| Formula | Symmetry | Method | Result | lab value |
|---|---|---|---|---|
| Bi4Si3S12 | I-43d, #220 | HSE06 | theoretical minimum direct energy gap 2.57 eV; theoretical fundamental gap including spin–orbit effects 1.89 eV | - |
| BeCN2 | Cmc21, #36 | HSE06 | theoretical minimum direct energy gap 3.48 eV | - |
| BN | P63mc, #186 | HSE06 | theoretical minimum direct energy gap 9.31 eV; D_calc 3.54 g cm⁻³ | BN (cubic, F-43m): density 3.49 g/cm³ (polycrystal, compact pressed at 2440 C, no residual graphitic BN, water immersion); BN (hexagonal (layered), P63/mmc): smallest direct gap 6.42 eV (film, 300 K, photocurrent excitation spectroscopy) |
| Mg2Ag3AsO6 | P63/mcm, #193 | HSE06 | theoretical minimum direct energy gap 2.09 eV; theoretical fundamental gap including spin–orbit effects 2.08 eV | - |
| HfCs2I4Br2 | Imm2, #44 | HSE06 | theoretical minimum direct energy gap 3.10 eV; theoretical fundamental gap including spin–orbit effects 2.79 eV | - |
| InAl4N5 (indium aluminum nitride) | I-4, #82 | HSE06 | theoretical minimum direct energy gap 4.16 eV; theoretical fundamental gap including spin–orbit effects 4.15 eV; D_calc 4.33 g cm⁻³; energy relative to competing phases 59 meV per atom | Al0.8In0.2N (alloy, P63mc): band gap 4.44 eV (film, in the basal plane, 300 K, spectroscopic ellipsometry), band gap 4.24 eV (film, along c, 300 K, spectroscopic ellipsometry) |
| Ga3AlN4 | P21/m | HSEsol | theoretical minimum direct energy gap 3.17 eV; D_calc 5.20 g cm⁻³; energy relative to competing phases 143 meV per atom | Ga3AlN4 (alloy, P63mc): band gap 3.95 eV (film, 106 nm, 300 K, spectroscopic ellipsometry) |
| Sr2ZnWO6 | P21/c | HSE06 | theoretical minimum direct energy gap 4.78 eV | - |
| As2Se3 | P-1, #2 | HSE06 | theoretical minimum direct energy gap 2.25 eV; theoretical fundamental gap including spin–orbit effects 1.92 eV | As2Se3 (amorphous): optical gap 1.7 eV (optical absorption edge); As2Se3 (phase not stated): smallest direct gap 2.0 eV (single crystal, 300 K, optical absorption) |
| CaSnTeSe | P4/mmm | HSE06 | theoretical minimum direct energy gap 0.17 eV; theoretical fundamental gap including spin–orbit effects 0.06 eV | - |
| InGaSb2 (indium gallium antimonide) | I-42d, #122 | HSE06 | theoretical minimum direct energy gap 0.58 eV; theoretical fundamental gap including spin–orbit effects 0.33 eV | Ga0.5In0.5Sb (alloy, F-43m): band gap 0.34 eV |
| Mg3AlTe4 | P2/m | HSE06 | theoretical minimum direct energy gap 2.44 eV; theoretical fundamental gap including spin–orbit effects 2.31 eV | - |
| KTh2As3O12 | C2/c, #15 | HSE06 | theoretical minimum direct energy gap 6.19 eV | - |
| α-eucryptite (AlLiSiO4) | - | HSE06 | theoretical minimum direct energy gap 7.14 eV | - |
| alpha-FeNaO2 | - | r²SCAN | theoretical minimum direct energy gap 1.53 eV | - |
| TaAgTeO6 | P2/c, #13 | r²SCAN | theoretical minimum direct energy gap 1.16 eV | - |
| Ca3Zr5O13 (calcium zirconium oxide) | P-1, #2 | HSE06 | theoretical minimum direct energy gap 5.74 eV | - |
| NiW2O7 (nickel tungsten oxide) | P2/c, #13 | r2SCAN+U+rVV10 | theoretical minimum direct energy gap 2.88 eV; theoretical fundamental gap including spin–orbit effects 2.83 eV | - |
| Y6Ge2RuS14 | P3, #143 | r2SCANh | theoretical minimum direct energy gap 2.19 eV; theoretical fundamental gap including spin–orbit effects 2.11 eV; D_calc 4.23 g cm⁻³; energy relative to competing phases 14 meV per atom | - |
| W2O9B2 | R-3c, #167 | HSE06 | theoretical minimum direct energy gap 3.35 eV | - |
| Al3F11 | C2/c | HSE06 | theoretical minimum direct energy gap 6.94 eV | - |
| Ir2SiS3 | Pc, #7 | HSE06 | theoretical minimum direct energy gap 1.45 eV; theoretical fundamental gap including spin–orbit effects 0.19 eV | - |
| Ta2Fe3AlSb | Pnma | HSE06 | theoretical minimum direct energy gap 1.40 eV; theoretical fundamental gap including spin–orbit effects 1.31 eV | - |
| SrMgTaN3 (strontium magnesium tantalum nitride) | Cmcm, #63 | HSE06 | theoretical minimum direct energy gap 2.39 eV | - |
| Zr2In2AgRbF16 | P-1, #2 | HSE06 | theoretical minimum direct energy gap 5.05 eV; theoretical fundamental gap including spin–orbit effects 4.89 eV; D_calc 5.09 g cm⁻³; energy relative to competing phases 19 meV per atom | - |
| KLiO (potassium lithium oxide) | C2/m, #12 | HSE06 | theoretical minimum direct energy gap 3.67 eV; D_calc 2.15 g cm⁻³; energy relative to competing phases 24 meV per atom | - |
| Ca2Hf3O8 (calcium hafnium oxide) | C2/m, #12 | HSE06 | theoretical minimum direct energy gap 5.98 eV; theoretical fundamental gap including spin–orbit effects 5.84 eV; D_calc 6.71 g cm⁻³; energy relative to competing phases 44 meV per atom | - |
| Sr10Co4N9 (strontium cobalt nitride) | P4/n, #85 | HSE06 | theoretical minimum direct energy gap 1.01 eV | - |
| inverse spinel MgGa2O4 | Imma | HSE06 | theoretical minimum direct energy gap 4.53 eV | - |
| B2 KI | - | HSE06 | theoretical minimum direct energy gap 4.82 eV | KI (rocksalt, Fm-3m): band gap 6.2 eV |
| HgAg2GeTe3S | Cm, #8 | HSE06 | theoretical minimum direct energy gap 0.75 eV | - |
| ZnBe3Te4 (zinc beryllium telluride) | P63mc, #186 | HSE06 | theoretical minimum direct energy gap 2.50 eV | - |